Calculated properties

| crystal | space group | case | observed | method | remark | result |
|---|---|---|---|---|---|---|
| CrSi2-type TaGe2 | - | at 15 GPa | - | DFT-PBEsol | without LO-TO splitting | maximum zone-center phonon frequency (no LO-TO splitting) 282 1/cm |
| Al4CdN4Te | R3m, no. 160 | - | - | DFT (r2SCAN) | - | mass density 4.665 g cm⁻³; mean nearest-neighbour (NN) spacing 2.005 Å; lattice constant a 3.123 Å; c-axis lattice parameter 51.08 Å; ⟨d_NN⟩ (N site, 4-fold coordination) 1.921 Å |
| Nb3Ta | P4/nmm, no. 129 | on the lattice of TaW3 | - | hybrid DFT (HSE06) | - | computed band gap 0.00 eV |
| MoYC2 | P6_3/mmc, no. 194 | - | - | DFT-PBEsol | - | formation energy per atom -0.28 eV per atom |
| TlNO3 | R3m | on the lattice of KNO3 | - | LC-ωPBE | - | computed band gap 8.83 eV |
| 1T-TiSe2 | P-3m1, no. 164 | +1.2% uniaxial strain along [11-20] | - | N12-SX | - | electronic DOS in a window of about ±0.2 eV centered on the Fermi energy 0.086 states/eV per atom |
| MgCN2 | P63/mmc | - | - | r²SCAN50 | - | computed smallest direct gap 8.353 eV |
| CdLi2F6 | Fm-3m, no. 225 | - | - | WC | - | formation energy per atom -1.59 eV per atom |
| SrGaAlTe2S2 | Pnc2 | - | - | hybrid DFT (HSE06) | doubtful: it includes the strain energy of another functional's geometry | alloy formation enthalpy from the P4/nbm parent compounds SrGaAlTe4 and SrGaAlS4 47.72 meV atom⁻¹ |
| K4H2O2BrCl | Pm | - | - | r²SCAN+D3(BJ)-ATM | - | average electron effective mass 0.45 mₑ |
| MgZn2SeTe2 | P3m1 | - | - | PET-OMAD-S (machine-learned potential) | - | lowest ω_opt(Γ) (< 0 if imaginary) 36.02 1/cm; average lattice thermal conductivity at room temperature 6.217 W m-1 K-1; phonon thermal conductivity perpendicular to the c-axis at room temperature 6.203 W m-1 K-1; phonon thermal conductivity along the c-axis at room temperature 6.245 W m-1 K-1; Tr(κ_L)/3 at room temperature with zero isotopic mass variance 6.407 W m-1 K-1 |
| Mo4W2TaTi | R-3m, no. 166 | - | - | DFT-PBEsol | - | C33 380.0 GPa; C44 120.0 GPa; Poisson's ratio (Voigt–Reuss–Hill average) 0.323; v_L (polycrystal) 5.545 km/s; aggregate shear-wave velocity V_S 2.834 km/s; elastic-constant Debye temperature T_D 378.1 K |
| NbTiGeSi3 | C2 | on the lattice of HfTiGeSi3 | - | HISS | - | electronic DOS in a window of about ±0.2 eV centered on the Fermi energy 0.202 states/eV per atom |
| CsO2Cl | C2/c | - | - | GAM | - | mean high-frequency relative permittivity 2.324; n_∞ (orientational average) 1.524 |
| Ga2PSb | R3m | -2.4% uniaxial strain along [0001] | - | DFT (r2SCAN) | - | volume 24.1 Å³ per atom |
| ZnAuSc2Si2 | P-6m2, no. 187 | on the lattice of La2AuZnSi2 | - | DFT-PBEsol | - | electronic DOS in a window of about ±0.2 eV centered on the Fermi energy 0.720 states/eV per atom |
| Sn2Al2SeS3 | Fmm2, no. 42 | - | - | DFT (r2SCAN) | - | volume 24.5 Å³ per atom |
| wurtzite-derived Zn2PN3 | - | +2% biaxial strain in the (010) plane | - | DFT (r2SCAN) | - | distance from nitrogen to the furthest atom in its first coordination sphere 1.747 Å; out-of-plane strain normal to (010) -1.409 % |
| In2La3Ge | P-3m1, no. 164 | - | - | MACE-MPA-0 (machine-learned potential) | - | K_0 52 GPa |
| half-Heusler BiRhZr | - | +2% biaxial strain in the (001) plane | - | DFT-PBEsol | without LO-TO splitting | maximum zone-center phonon frequency (no LO-TO splitting) 192 1/cm |
| In3Pd2 | P-3m1, no. 164 | -1.6% biaxial strain in the (0001) plane | - | DFT-PBEsol | - | volume 19.2 Å³ per atom |
| Ba3SSe2 | C2/c, no. 15 | - | - | DFT-PBEsol | without LO-TO splitting | maximum zone-center phonon frequency (no LO-TO splitting) 183 1/cm |
| CdSiGeO5 | C2/c, no. 15 | - | - | hybrid DFT (HSE06) | - | mass density 5.733 g cm⁻³; mean nearest-neighbour (NN) spacing 1.808 Å; lattice constant a 6.481 Å; unit-cell parameter b 8.499 Å; c-axis lattice parameter 6.760 Å; conventional-cell β 114.2 deg |
| In3Zn2 | P-3m1, no. 164 | - | - | hybrid DFT (HSE06) | without LO-TO splitting | maximum zone-center phonon frequency (no LO-TO splitting) 138 1/cm |
| Ga2Hg2Sr | I4/mmm, no. 139 | - | - | hybrid DFT (HSE06) | - | computed band gap 0.00 eV |
| Cd5Pt | P-62m, no. 189 | - | - | DFT (r2SCAN) | - | c-axis resistivity–mean free path product 10.58 10⁻¹⁶ Ω m² |
| AlNaGeO4 | I-4, no. 82 | on the lattice of NaGaGeO4 | - | GW (G0W0 from HSE06) | - | computed smallest direct gap 7.814 eV |
| Al2GaScN4 | P3m1, no. 156 | +0.5% uniaxial strain along [0001] | - | DFT-PBEsol | - | E_strain 0.217 meV atom⁻¹; σ (uniaxial, tension positive) 1.207 GPa |
| β-GaSe | P63/mmc | at 0.5 GPa | GaSe (P63/mmc) at ambient pressure: band gap = 1.98 eV (295 K, optical absorption) | GW (G0W0 from HSE06) | - | computed band gap 2.24 eV |
| NiCo2Al3 | P4/mmm | - | - | DFT (r2SCAN) | - | formation energy per atom -0.57 eV per atom |
| In3Ni2 | P-3m1, no. 164 | +2% biaxial strain in the (11-20) plane, other dimensions held | - | PET-OMAD-S (machine-learned potential) | without LO-TO splitting | maximum zone-center phonon frequency (no LO-TO splitting) 191 1/cm |
| Mg4GeSn | R-3m, no. 166 | - | - | DFT (LDA) | - | lowest ω_opt(Γ) (< 0 if imaginary) 67.15 1/cm |